Computed values

Calculations on In₄Te₂SeS [P3m1, no. 156] with HSE06@PBE yield a calculated minimum direct band gap of 0.347 eV.

Calculations on VTa₃N₄O₄ [Cm, no. 8] (+3% uniaxial strain along [010]) with RPBE yield a calculated minimum direct band gap of 1.278 eV.

With LDA, we obtain for SnO2 [P63mc] (+4.5% biaxial strain in the (0001) plane, other dimensions held) a calculated minimum direct band gap of 1.165 eV. Experimentally, SnO2 (P42/mnm) has a band gap of 3.6 eV (n-type).

Calculations on ScIn₅N₆ [P31m, no. 157] with PBEsol yield a calculated minimum direct band gap of 0.679 eV.

Calculations on V₂GaAlSe₈ [C2, no. 5] (+1.5% biaxial strain in the (001) plane) with r²SCAN+D3(BJ)-ATM yield a calculated minimum direct band gap of 0.396 eV.

Calculations on GaBP₂ [P3m1, no. 156] with GW (G0W0@PBEsol) yield a calculated minimum direct band gap of 1.745 eV.

With PBEsol, we obtain for TaNaN₂ [R3̄m, no. 166] a calculated minimum direct band gap of 0.973 eV.

Calculations on AlIn₄P₅ [Imm2, no. 44] (at 2 GPa) with PBE yield a calculated minimum direct band gap of 1.023 eV. In experiments on Al0.2In0.8P (P63mc), the band gap is 1.8 eV (nanostructure, 300 K, broad cathodoluminescence peak assigned to the shell).

With r2SCAN, we obtain for double perovskite InAgCs₂Br₆ [Fm3̄m, no. 225] a calculated minimum direct band gap of 0.732 eV. Experimentally, it has an optical gap of 2.36 eV (powder, diffuse reflectance).

With PBE0@PBE, we obtain for SnSeS [P3̄m1, no. 164] a calculated minimum direct band gap of 2.266 eV.

Calculations on HgBaF₄ [R3̄m, no. 166] (on the lattice of BaCdF4) with PBEsol yield a calculated minimum direct band gap of 2.401 eV.

With rVV10, we obtain for YScSi2O7 [C2] (+3.6% biaxial strain in the (001) plane) a calculated minimum direct band gap of 4.305 eV.